Q: What does TPSS give for trigonal GaAl<sub>2</sub>BN<sub>4</sub> (#156)?
A: The average electron effective mass is 0.30 m_0.

Q: What does r²SCAN+D4+SOC give for monoclinic K<sub>2</sub>Ag<sub>2</sub>ThS<sub>4</sub> (#12) (remark: doubtful)?
A: The hole conductivity effective mass (directional harmonic mean) is 0.909 m_0.

Q: What does PBEsol give for monoclinic gold(III) phosphate (#15)?
A: The Debye temperature derived from elastic moduli is 233.3 K.

Task: estimate the SevenNet-0 (machine-learned potential) result for hexagonal vanadium mononitride (#189) (keeping the TiN lattice) (remark: without LO-TO splitting).
Answer: maximum zone-center phonon frequency (no LO-TO splitting) 467 1/cm

Task: estimate the Stillinger-Weber (force field) result for tetragonal Hg<sub>6</sub>S<sub>3</sub>Se<sub>2</sub>Te (#115).
Answer: lowest ω<sub>opt</sub>(Γ) (< 0 if imaginary) 30.49 1/cm

Task: estimate the HSE06 result for Ti3Ag (Pm-3n) (-1% biaxial strain in the (001) plane).
Answer: average DOS within approximately ±0.2 eV of the Fermi level 0.702 states/eV per atom, energy relative to the unstrained structure 2.079 meV atom⁻¹ and average in-plane normal stress (+ tensile, − compressive) -2.329 GPa

Task: estimate the r2SCAN result for chalcopyrite AgAlSe2 (I-42d) (+2% uniaxial strain along [100], other dimensions held).
Answer: nearest-neighbor distance averaged over all atoms 2.479 Å, min. Ag–1NN distance 2.688 Å and maximum first-shell Ag–neighbour separation r<sub>max</sub> 2.690 Å

Q: What does LDA give for rhombohedral Ag<sub>2</sub>Ga<sub>2</sub>SSe<sub>3</sub> (#160)?
A: The atomic volume is 22 A^3/atom.

Q: What does LDA give for orthorhombic BaSr<sub>2</sub>CaO<sub>4</sub> (#65) (-2.4% (001) biaxial strain, out-of-plane dimension fixed)?
A: The calculated bandgap is 2.4 eV.

Q: What does PBEsol give for monoclinic In<sub>5</sub>GaN<sub>6</sub> (#10)?
A: The atomic volume is 12 A^3/atom.

Task: estimate the SCAN result for hexagonal TaZr<sub>3</sub>C<sub>2</sub>N<sub>2</sub> (#187) (keeping the TaNb<sub>3</sub>C<sub>2</sub>N<sub>2</sub> lattice).
Answer: average DOS within approximately ±0.2 eV of the Fermi level 0.341 states/eV per atom

Q: What does HSE12 give for cubic CuGa<sub>7</sub> (#225) (remark: without LO-TO splitting)?
A: The maximum zone-center phonon frequency (no LO-TO splitting) is 181 1/cm.

Q: What does TM give for rhombohedral Sn<sub>2</sub>Pb<sub>3</sub>S<sub>3</sub>Se<sub>2</sub> (#166)?
A: The atomic volume is 26 A^3/atom.

Task: estimate the r²SCAN+D3(BJ) result for triclinic Hf<sub>2</sub>TiSe<sub>3</sub>S<sub>3</sub> (#1) (P = 6 GPa).
Answer: maximum first-shell Se–neighbour separation r<sub>max</sub> 2.628 Å and volume change -11.26 %

Task: estimate the PBEsol result for orthorhombic Sc<sub>3</sub>NbN<sub>4</sub> (#65).
Answer: lowest ω<sub>opt</sub>(Γ) (< 0 if imaginary) 194.6 1/cm

Q: What does PBEsol give for rhombohedral MgZnO<sub>2</sub> (#166) (-0.8% uniaxial deformation along [0001])?
A: The energy relative to the unstrained structure is 0.646 meV atom⁻¹ and the uniaxial stress σ (positive in tension) is -2.192 GPa.

Q: What does r²SCAN-L give for orthorhombic RbBeBr<sub>3</sub> (#36)?
A: The atomic volume is 31 A^3/atom.

Q: What does OFR2 give for aluminium?
A: The average DOS within approximately ±0.2 eV of the Fermi level is 0.374 states/eV per atom, the average Fermi velocity is 14.67 10⁵ m/s, the direction-averaged ω<sub>p</sub> is 12.22 eV and the direction-averaged ρλ is 5.151 10⁻¹⁶ Ω m².
Experiment gives it a plasma energy of 12.3 eV (Drude fit to optical data) and a product of resistivity and mean free path of 7.6 10⁻¹⁶ Ω m² (single crystal, by Fuchs' model, residual resistivity against thickness).

Q: What does HISS give for orthorhombic In<sub>3</sub>GaTe<sub>4</sub> (#63)?
A: The atomic volume is 32 A^3/atom.

Task: estimate the PBEsol result for YSc2In2N5 (Cm) (+1.5% biaxial strain in the (001) plane).
Answer: calculated direct gap E<sub>g</sub>,dir 1.307 eV

Q: What does PBEsol give for trigonal Ga<sub>2</sub>AlBN<sub>4</sub> (#156)?
A: The lowest ω<sub>opt</sub>(Γ) (< 0 if imaginary) is 112.3 1/cm.

Q: What does optB88-vdW give for Ca4Pt2FeNiN2 (I4/mmm) (+1.6% biaxial strain in the (001) plane)?
A: The total magnetic moment per atom is 0.1 Bohr magnetons per atom.

Task: estimate the LDA (VWN) result for orthorhombic HfNb (#65).
Answer: average DOS within approximately ±0.2 eV of the Fermi level 1.612 states/eV per atom and average Fermi velocity 4.290 10⁵ m/s

Task: estimate the r2SCAN result for trigonal Ta<sub>2</sub>TiMoP<sub>4</sub> (#156) (remark: doubtful).
Answer: ab-plane electron-phonon resistivity at 300 K 56.13 μΩ-cm, e-ph resistivity at 300 K (I ∥ c) 69.39 μΩ-cm, electron-phonon coupling constant λ 0.205 and electronic mean free path ℓ at 300 K 6.714 nm